DFT results

formula; symmetry; case; method; remark; result; experiment
hexagonal MnCo4Fe; P6/mmm; ε = +2.4% along [0001], all other strain components zero; DFT-r2SCAN; doubtful; net magnetization 0.9 μB per atom; -
rhombohedral La2GeTiO6; R-3; -; DFT-PBEsol; -; heat of formation -2.9 eV per atom; -
delta-HfN; -; -; MS-PBEl; -; mean atomic volume 11 A^3/atom; volume 11.53 Å³/atom (diffraction)
orthorhombic Li2GeSe2Te; Imm2; +1.5% equibiaxial strain in (001); DFT-r2SCAN; -; "cell parameter a 4.189 Å; unit-cell edge length b 12.47 Å; lattice parameter c 6.007 Å; density 3.937 g/cm3; ⟨dNN⟩ 2.449 Å; min. Te–1NN distance 2.679 Å"; -
BaSi2; P6/mmm; -3% biaxial strain in the (11-20) plane, other dimensions held; DFT-r2SCAN; doubtful; strain energy 19.43 meV atom⁻¹; -
triclinic Au2La2S5O; P1; -; DFT-r2SCAN; -; heat of formation -1.4 eV per atom; -
tetragonal CrVMoTaC2; P4mm; -; MS-PBEl; -; mean atomic volume 11 A^3/atom; -
tetragonal Pd3Pt2; I4/mmm; +1% equibiaxial strain in (110); SevenNet-l3i5 (machine-learned potential); without LO-TO splitting; top zone-centre optical mode 167 cm-1; -
tetragonal Ta2Se; P4/nmm; -; HISS; -; theoretical bandgap energy 0.0 eV; band gap 0 eV (a metal, no gap)
CrFe2Pd2; I4/mmm; -; PBEsol+DMFT; -; theoretical bandgap energy 0.0 eV; -
cubic ZnAgHfMg; F-43m; -; PET-OMat-S (machine-learned potential); -; "arithmetic mean of the Voigt and Reuss shear moduli 39.29 GPa; polycrystalline Young's modulus (Hill) 102.7 GPa; elastic modulus C11 118.5 GPa; elastic modulus C12 74.25 GPa; elastic modulus C44 57.69 GPa; Poisson's ratio from the Hill-averaged bulk and shear moduli 0.308"; -
monoclinic Mo5W; C2/m; -; DFT-HSE06; -; mean atomic volume 15 A^3/atom; -
rhombohedral RbCl; R3m; -; PET-OMAD-S (machine-learned potential); -; heat of formation -2.0 eV per atom; RbCl (rock-salt, Fm-3m): formation enthalpy -430.4 kJ/mol (298 K)
triclinic AuIn3O6; P-1; -; DFT-r2SCAN; -; static dielectric constant ε0 14; -
cubic AlIrHfCa; F-43m; -; RPA@r2SCAN; -; heat of formation -0.4 eV per atom; -
Pd2AuCu3; P4/mmm; -; DFT-PBEsol; -; heat of formation -0.1 eV per atom; -
orthorhombic Cu2AgRu; Pmm2; -; DFT-HSE06; without LO-TO splitting; top zone-centre optical mode 216 cm-1; -
tetragonal ZrSnSe4; I-4; -; rev-vdW-DF2; without LO-TO splitting; top zone-centre optical mode 263 cm-1; -
orthorhombic SnCa2O4; Pbam; -; DFT-r2SCAN; -; minimum optical phonon frequency ω_min at the Γ point (imaginary modes negative) 107.2 cm-1; -
Cd7S5Te2; R3m; -; PET-MAD-S 1.6 (machine-learned potential); -; B0 52 GPa; -
tetragonal ZnIrSr2C; P4/mmm; -; MS0; -; theoretical bandgap energy 0.0 eV; -
tetragonal ZnAgAu2; P4/mmm; -; DFT-PBEsol; -; B0 143 GPa; -
orthorhombic MoSe3; Imma; -; r2SCAN+SOC; -; density of states within about 0.4 eV of the Fermi energy 0.653 states/eV per atom; -
monoclinic WCs2O2S2; C2/c; -; DFT-HSE06; -; mean W–neighbor distance (2 nearest neighbors) 1.750 Å; -
trigonal Ba2SCl2; P-3m1; -; DFT (LDA); -; minimum optical phonon frequency ω_min at the Γ point (imaginary modes negative) 67.40 cm-1; -
rhombohedral MnV3Ti2; R-3m; -; DFT-HSE06; -; density of states within about 0.2 eV of the Fermi energy 0.824 states/eV per atom; -
orthorhombic La2BaO4; Cmcm; -; DFT-HSE06; -; theoretical bandgap energy 4.0 eV; -
Cu2CrS4; I-42m; at 8 GPa; r2SCAN+rVV10; -; "cell parameter a 5.083 Å; lattice parameter c 8.983 Å; density 4.398 g/cm3; ⟨dNN⟩ 2.138 Å; min. S–1NN distance 2.111 Å; distance from sulfur to the furthest atom in its first coordination sphere 2.207 Å"; -
orthorhombic IrV5; Cmmm; -; r2SCAN+SOC; -; heat of formation -0.4 eV per atom; -
monoclinic SnZnCu2SeTe3; Cm; -; DFT-r2SCAN; -; density of states within about 0.2 eV of the Fermi energy 0.054 states/eV per atom; -
Y2Se3; C2/m; -; DFT (LDA); doubtful; average electron effective mass 0.33 m₀; -
In4NP3; P3m1; -; DFT (LDA); -; theoretical bandgap energy 0.0 eV; -